Simulation summary

DFT (r2SCAN) predicts that Mg5Pd2Sn2 (#64) has an interband part of Im ε(ω) at a photon energy of 3 eV of 9.6 and an interband part of Im ε(ω) at a photon energy of 5 eV of 3.5.
hybrid DFT (HSE06) gives K3Ra2UO6 (C2/m) a largest absolute integrated magnetization in any U atomic sphere of 0.89 μB.
DFT (r2SCAN) predicts that NbWMn4 (#216) has an electronic DOS at the Fermi energy of 1.18 per eV per atom.
DFT (r2SCAN) predicts that YMg4Zn (#51) has an unscreened Drude plasma frequency ħω_p of 3.91 eV, a minimum unscreened plasma energy over polarizations of 3.14 eV, a lowest plasmon frequency of 11.40 eV, a plasmonic quality factor −ε_1/ε_2 at 633 nm of 0.70, an α_s (opaque sample) of 30 % and a light transmittance τ_v of a 10 nm layer of 20 %.
r2SCAN+U+rVV10 shifted to the HSE06 gap predicts that RbTlNiCl6 (P312) has a direct absorption onset at α = 1 μm⁻¹ of 3.80 eV, a calculated offset of the absorption onset above the band gap of 0.31 eV, a direct absorption onset at α = 10 μm⁻¹ of 4.07 eV, an α at 589 nm (direct transitions only) of 0.00 per μm and a η_max of an ideal 0.5 μm thick solar cell (direct transitions only) of 0.4 %.
hybrid DFT (HSE06) predicts that Li2TaNbO6 (R3) has a calculated VBM–CBM gap of 5.11 eV.
r2SCAN+rVV10 gives C14H26NiO6 (#2) a volume of 8.1 Å3/atom. Experiment gives it a volume of 8.66 Å³/atom (293 K, diffraction).
DFT (r2SCAN) predicts that BaPd5In2 (#71) has a maximum ρλ over the transport axes of 27.0 ×10⁻¹⁶ Ω m².
DFT (r2SCAN) predicts that V2MoRh (#123) has a hyperbolic bandwidth of 0.00 eV and an average interband ε₂ between 800 and 2500 nm of 60.
DFT (r2SCAN) gives NaMg2NpO6 (#146) a m*_DOS (electrons) of 45 m_0, a 300 K effective density of conduction-band states N_C of 7.6e+21 cm^-3, an energy difference between the first and second conduction bands of 0.84 eV, a hole eff. mass of 3.8 m_0, a hole DOS mass m_dh of 14 m_0 and an effective DOS N_v (T = 300 K) of 1.3e+21 cm^-3.
hybrid DFT (HSE06) gives silver indium telluride (#33) a calculated VBM–CBM gap of 1.07 eV. Experiment gives AgInTe2 (I-42d) a band gap of 1.03 eV.
DFT (r2SCAN) predicts that LaScPt2Ga (#119) has a plasma energy ħω_p of 3.61 eV, an RMS Fermi velocity of 3.59 ×10⁵ m/s, a resistivity–mean free path product (ρλ) of 14.9 ×10⁻¹⁶ Ω m², a minimum plasma frequency of 2.35 eV, a highest plasma frequency ω_p in any direction of 4.09 eV and a product of resistivity and electron mean free path along the most favourable axis of 11.7 ×10⁻¹⁶ Ω m².
DFT (r2SCAN) gives GaCr4S8 (F-43m) a normalized first moment of the occupied S 3p projected density of states about E_F of -3.08 eV.
hybrid DFT (HSE06) gives SrCuScSeS2 (#63) a calculated VBM–CBM gap of 1.72 eV.
DFT (r2SCAN) gives VCuSi (#62) a plasma energy ħω_p of 1.30 eV, an RMS Fermi velocity of 1.75 ×10⁵ m/s, a resistivity–mean free path product (ρλ) of 55.4 ×10⁻¹⁶ Ω m², a minimum plasma frequency of 1.21 eV, a highest plasma frequency ω_p in any direction of 1.36 eV and a product of resistivity and electron mean free path along the most favourable axis of 52.2 ×10⁻¹⁶ Ω m².
DFT (r2SCAN) predicts that NaAgPuS3 (#11) has a Bader partial charge averaged over Na sites of 0.87 e, a Bader partial charge averaged over Ag sites of 0.42 e, a Bader partial charge averaged over Pu sites of 1.94 e and a Bader partial charge averaged over S sites of -1.08 e.